| crystal | space group | case | method | remark | atomic volume [Å³ per atom] | experiment |
|---|---|---|---|---|---|---|
| Pd2Pt6In | Imm2 | biaxial ε∥ = +2.25%, (100) plane | HSE06 | - | 16 | - |
| CaLiGe | P6_3/mmc | - | LDA | - | 20 | - |
| Rb2YBiS4 | P2/m | - | vdW-DF3-opt2 | - | 28 | - |
| PbS | P6_3mc | biaxial ε∥ = -1%, (0001) plane | r2SCAN+rVV10 | - | 29 | unstrained PbS (Fm-3m): volume = 25.86 Å³/atom (120 K, diffraction) |
| Mo2O2ICl7 | P1 | biaxial ε∥ = +1.5%, (100) plane | r2SCAN+rVV10 | - | 25 | - |
| Cs3TaS4 | I-42m | - | r2SCAN | - | 46 | Cs3TaS4 (Pnma): volume = 35.46 Å³/atom (153 K, diffraction) |
| MnCo2InN | P4/mmm | [001] axis strained uniaxially by +1.6% | MACE-MPA-0 (machine-learned potential) | - | 12 | - |
| C6H4BrNO | P2_1 | - | r2SCAN+D3(BJ)-ATM | - | 12 | volume = 11.84 Å³/atom (100 K, diffraction) |
| Ge2Sn2S3Se | R-3m | - | PBEsol | - | 22 | - |
| Nb3VSe10 | Pm | +1% biaxial strain in the (001) plane | rev-vdW-DF2 | - | 26 | - |
| RuZrWN2 | R3m | - | SG4 | - | 12 | - |
| SnGe2SSe5 | Cm | +0.8% biaxial strain in the (001) plane | rev-vdW-DF2 | - | 24 | - |
| CuCrTe2 | R-3m | under 6 GPa pressure | HSE06 | doubtful: it relaxed to a cell whose proportions differ from the given one's by over 8% | 25 | - |
| PbGe2S3 | P2_1/m | - | PET-OMat-S (machine-learned potential) | doubtful: it relaxed to a cell whose proportions differ from the given one's by over 8% | 25 | - |
| VMnFeIn | F-43m | - | LDA | - | 13 | - |
| KCN | Cc | at 1.5 GPa | PBEsol | - | 20 | - |